{"compound": "intermetallic BaMgAu", "space_group": "Pnma", "method": "DFT-PBE", "volume [Å³/atom]": 29.9}
{"compound": "MnV(BO3)2", "space_group": "R-3", "method": "r²SCAN+U", "volume [Å³/atom]": 9.3}
{"compound": "BaMnSbAs", "space_group": "Imm2", "method": "r²SCAN+rVV10", "volume [Å³/atom]": 27.6}
{"compound": "BaSi2 (barium silicide)", "space_group": "P6/mmm", "method": "DFT-r2SCAN", "volume [Å³/atom]": 25.2, "experimental value": "volume 26.87 Å³/atom (diffraction)"}
{"compound": "Cu3Mn5O12 (copper manganese oxide)", "space_group": "Immm", "method": "DFT-r2SCAN", "volume [Å³/atom]": 9.2}
{"compound": "K2PdSb2 (potassium palladium antimonide)", "space_group": "Cmcm", "method": "r²SCAN+rVV10", "volume [Å³/atom]": 30.4}
{"compound": "CsKPbCl6", "space_group": "F-43m", "method": "HSEsol", "volume [Å³/atom]": 30.1}
{"compound": "BeV2O6 (beryllium vanadium oxide)", "space_group": "C2/c", "method": "DFT-r2SCAN", "volume [Å³/atom]": 14.2}
{"compound": "BaLaFe3O7 (barium lanthanum iron oxide)", "space_group": "Cmm2", "method": "r²SCAN+U", "volume [Å³/atom]": 15.4}
{"compound": "Y2Hf4O11 (yttrium hafnium oxide)", "space_group": "P-1", "method": "DFT-PBE", "volume [Å³/atom]": 12.7}
{"compound": "NaCu3HfSe4 (sodium copper hafnium selenide)", "space_group": "P-43m", "method": "DFT-HSE06", "volume [Å³/atom]": 24.2}
{"compound": "SrCoRhSi2 (strontium cobalt rhodium silicide)", "space_group": "P4/nmm", "method": "DFT-r2SCAN", "volume [Å³/atom]": 17.4}
{"compound": "Cs2VF6 (cesium vanadium fluoride)", "space_group": "P63mc", "method": "r²SCAN+rVV10", "volume [Å³/atom]": 18.3}
{"compound": "GdWB4 (gadolinium tungsten boride)", "space_group": "P6/mmm", "method": "DFT-r2SCAN", "volume [Å³/atom]": 10.2}
{"compound": "Na3AgBi2O6 (sodium silver bismuth oxide)", "space_group": "C2", "method": "DFT-r2SCAN", "volume [Å³/atom]": 13.8}
{"compound": "NaAuSb (sodium gold antimonide)", "space_group": "Cmcm", "method": "DFT-r2SCAN", "volume [Å³/atom]": 25.5}